| crystal | symmetry | case | functional | remark | highest Γ-point phonon frequency [cm-1] | lab value |
|---|---|---|---|---|---|---|
| SiGe | P-3m1 | uniaxially strained by -4.5% along [0001], zero transverse strain | PET-OMat-S (machine-learned potential) | without LO-TO splitting | 501 | Si0.5Ge0.5 (diamond-type random alloy, Fd-3m): highest zone-centre phonon = 490 cm⁻¹ (film, 300 K, Raman scattering) |
| Ru2CrLi | Fm-3m | - | GGA-PBE | without LO-TO splitting | 501 | - |
| SrAgNiAs2 | I-4m2 | +2% biaxial strain in the (001) plane | GGA-PBE | without LO-TO splitting | 204 | - |
| rhombohedral antimony triselenide | - | - | r2SCAN+D4 | without LO-TO splitting | 211 | Sb2Se3 (orthorhombic Pbnm, Pnma): highest zone-centre phonon = 213.3 cm⁻¹ (single crystal, Raman spectroscopy) |
| AlGaAsSb | Pmm2 | - | GGA-PBEsol | without LO-TO splitting | 342 | - |
| tungsten disulfide | - | 2D slab, biaxially strained in plane by +3% | DFT-LDA | without LO-TO splitting | 427 | - |
| Na3BrI2 | P4/mmm | - | GGA-PBEsol | without LO-TO splitting | 174 | - |
| InPtBa | P-6m2 | - | GGA-PBEsol | without LO-TO splitting | 162 | - |
| C3Si7 | Imm2 | - | GFN1-xTB (tight binding) | doubtful: it relaxed to a cell whose proportions differ from the given one's by over 8%; without LO-TO splitting | 615 | - |
| GaNbC2 | P63mc | - | GGA-PBE | without LO-TO splitting | 806 | - |
| tetragonal zinc fluoride | - | - | revPBE | without LO-TO splitting | 477 | highest zone-centre phonon = 522 cm⁻¹ (rutile, B2g Raman) |
| AlGa2BAs4 | P3m1 | under uniaxial strain of -4.5% in the [1-100] direction | GFN1-xTB (tight binding) | without LO-TO splitting | 599 | - |
| Sn2BrI3 | P3m1 | - | BLYP+D3 | without LO-TO splitting | 145 | - |
| Zn4CdS3Se2 | R3m | - | GGA-PBEsol | without LO-TO splitting | 336 | - |
| W2NbTa | F-43m | at 12 GPa | GGA-PBE | without LO-TO splitting | 248 | - |
| PdRuSi2 | P21 | - | PET-OMat-S (machine-learned potential) | without LO-TO splitting | 376 | - |
| R8 silicon | - | - | Stillinger-Weber (force field) | without LO-TO splitting | 539 | Si (Fd-3m): highest zone-centre phonon = 520 cm⁻¹ (Raman scattering) |
| Al5C3N | P63/mmc | under uniaxial strain of +1% in the [0001] direction | GGA-PBEsol | without LO-TO splitting | 814 | unstrained Al5C3N (P63mc): highest zone-centre phonon = 855 cm⁻¹ (powder, Raman backscattering) |
| Sn2KRbO3 | R-3m | under biaxial strain of +0.5% in the (0001) plane | GGA-PBE | without LO-TO splitting | 607 | - |
| lithium indium telluride | R-3m | - | SevenNet-l3i5 (machine-learned potential) | without LO-TO splitting | 163 | - |
| HgCd5S3Se3 | P3m1 | - | GGA-PBEsol | without LO-TO splitting | 286 | - |
| AlGaInN3 | P3m1 | - | MACE-MPA-0 (machine-learned potential) | without LO-TO splitting | 719 | - |
| Li2CdSn | Fm-3m | - | r2SCAN meta-GGA | without LO-TO splitting | 304 | - |
| TiZrN2Cl2 | Pmm2 | - | PBE+D3(BJ) | without LO-TO splitting | 681 | - |
| MnFe2PtNi8 | Pmmm | - | MACE-MPA-0 (machine-learned potential) | without LO-TO splitting | 260 | - |
| AlGaNP | P3m1 | - | PET-OMat-S+D3(BJ) (machine-learned potential) | without LO-TO splitting | 692 | - |
| geikielite (MgTiO3) | R-3 | - | PET-MAD-S 1.6 (machine-learned potential) | without LO-TO splitting | 694 | highest zone-centre phonon = 714 cm⁻¹ (powder, 293 K, Raman spectroscopy) |
| W3V | Cmmm | - | GGA-PBEsol | without LO-TO splitting | 276 | - |
| HfZrC2 | P4/mmm | -3.6% uniaxial strain along [001] | r2SCAN meta-GGA | without LO-TO splitting | 638 | - |
| Au2ClI | P4mm | - | MACE-MPA-0+D3(BJ) (machine-learned potential) | without LO-TO splitting | 165 | - |
| Pt2GeSi2 | I4/mmm | - | MACE-MPA-0 (machine-learned potential) | doubtful: it relaxed to a cell whose proportions differ from the given one's by over 8%; without LO-TO splitting | 422 | - |
| Mo3ZrN4 | P-3m1 | - | GGA-PBEsol | without LO-TO splitting | 606 | - |